KScHf2O6 (Amm2), at 15 GPa by DFT-PBEsol (remark: doubtful) -> mean electron mass 2.71 m_e
Mo4Se7S (Cm) by DFT-PBEsol -> calculated smallest direct gap 1.119 eV
Fe2Li2TeO6 (C2/m, no. 12) by PBE+U -> largest spin moment on one atom 3.730 μB
BiSbSTe2 (R3m, no. 160) by PBE+D3(BJ) (remark: without LO-TO splitting) -> top optical phonon 196 cm-1
Bi2RuFeO6 (R3) by LDA+U -> density of states within about 0.2 eV of the Fermi level 0.477 states/eV per atom, spin polarisation near the Fermi level -67.76 %, largest spin moment on one atom 4.018 μB
hafnium(IV) silicate (HfSiO4) (Cmmm, no. 65) by RPBE+U -> volume 10.6 Å³/atom; vs measured: HfSiO4 (I41/amd): volume = 10.73 Å³/atom (diffraction)
MnCdO2 (R-3m, no. 166), (0001)-plane biaxial strain: +1.2% by DFT-PBE (remark: doubtful) -> density of states within about 0.2 eV of the Fermi level 0.155 states/eV per atom, spin polarisation near the Fermi level 84.80 %
Ga5SbAs6 (Pmm2), on the lattice of Ga5AlAs6 by DFT-PBE -> density of states within about 0.4 eV of the Fermi level 0.221 states/eV per atom
K2SbNbO6 (Pm, no. 6), [100]–[010] shear strain: +3% by PBE0@PBE -> calculated band gap 3.21 eV
WP (P-6m2) by PET-OMAD-S (machine-learned potential) (remark: without LO-TO splitting) -> top optical phonon 405 cm-1
TaTi7SiC3 (Cm, no. 8) by DFT-PBE -> lattice constant a 10.84 Å, lattice constant b 6.141 Å, lattice constant c 6.288 Å, density 5.402 g/cm³, mean distance to the nearest neighbour 2.138 Å, β of the conventional cell 121.6 °
WZrN2O2 (Cm, no. 8) by DFT-PBE -> volume 12.8 Å³/atom
NbTaSc2Se6 (R3, no. 146), (0001)-plane biaxial strain: +1% by DFT-PBE -> volume 22.9 Å³/atom
vanadium(IV) oxide (VO2) (I4_1/amd, no. 141) by DFT-PBE -> density 4.163 g/cm³, mean distance to the nearest neighbour 1.925 Å, lattice constant a 3.769 Å, lattice constant c 9.315 Å, mean distance from the V site to its 6 nearest neighbours 1.929 Å; vs measured: VO2 (P21/c): density = 4.65 g/cm³ (specific gravity)
lithium aluminum diselenide (LiAlSe2) (R-3m, no. 166) by optB88-vdW -> lowest optical phonon at the zone centre (negative if imaginary) 99.13 cm⁻¹
germanium(II) selenide (GeSe) (P6_3/mmc, no. 194) by DFT (LDA) (remark: doubtful: it includes the strain energy of another functional's geometry) -> energy relative to the rocksalt structure 81.29 meV/atom
GeNi2O4 (I-42m, no. 121), lattice parameters set to GeCu2O4 values by AM05 -> largest spin moment on one atom 0.200 μB; vs measured: unstrained GeNi2O4 (cubic, Fd-3m): ordered moment = 2.2 μB (for Ni, 4.2 K)
InGa2AlSb4 (Cm) by PET-OMAD-S (machine-learned potential) -> lowest optical phonon at the zone centre (negative if imaginary) 33.88 cm⁻¹
Ga2SeS (P-6m2, no. 187), P-6m2 site ordering, fraction of unlike pairs = 0% by DFT-r2SCAN (remark: doubtful: it includes the strain energy of another functional's geometry) -> energy of formation -0.72 eV/atom
MgCdS2 (P3m1), on the lattice of MgCdSe2 by HSE06@PBE -> calculated band gap 2.37 eV
YBe2N2Cl (P-6m2, no. 187), +1.6% (0001) biaxial strain, out-of-plane dimension fixed by DFT-PBEsol -> calculated band gap 1.26 eV
Ca2PI (R-3m, no. 166), uniaxial strain ∥ [11-20]: +1.2% by PBE+D3(BJ) -> volume 28.7 Å³/atom; vs measured: unstrained Ca2PI (R-3m): volume = 29.75 Å³/atom (diffraction)
NiPd3 (C2/c, no. 15) by DFT-PBEsol -> density of states within about 0.2 eV of the Fermi level 1.614 states/eV per atom, spin polarisation near the Fermi level -60.50 %, largest spin moment on one atom 0.926 μB
Sn4S3Se5 (Cm), -4.5% biaxial strain in the (010) plane by DFT-r2SCAN -> calculated smallest direct gap 0.489 eV
TiS2 (P-3m1), +3% biaxial strain in the (0001) plane by DFT (LDA) -> mean Fermi velocity 2.859 10⁵ m/s, energy relative to the unstrained cell 16.46 meV/atom, mean in-plane stress, positive in tension 4.923 GPa
Ge5Si3 (P3m1), +0.5% uniaxial strain along [11-20] by DFT-PBE -> mean transverse strain -0.090 %
WTiLi2F12 (R-3m, no. 166) by PBE+D3(BJ) (remark: doubtful) -> hole mass (harmonic mean over directions) 6.022 m_e
2H-tungsten(IV) selenide, uniaxial strain ∥ [1-100]: -1.6% by MACE-MPA-0+D3(BJ) (machine-learned potential) -> energy relative to the unstrained cell 3.203 meV/atom, uniaxial stress, positive in tension -3.173 GPa
lautite (CuAsS) (Pnma, no. 62) by DFT-PBE -> density of states within about 0.4 eV of the Fermi level 0.097 states/eV per atom
Sn2Zr3CGe4 (Imm2) by DFT-r2SCAN -> calculated band gap 0.00 eV
GeVCSn (Pmm2, no. 25) by DFT-PBEsol -> energy of formation 0.58 eV/atom
LaGaPb (P63/mmc), on the lattice of LaCuPb by DFT-PBEsol -> density of states within about 0.2 eV of the Fermi level 0.309 states/eV per atom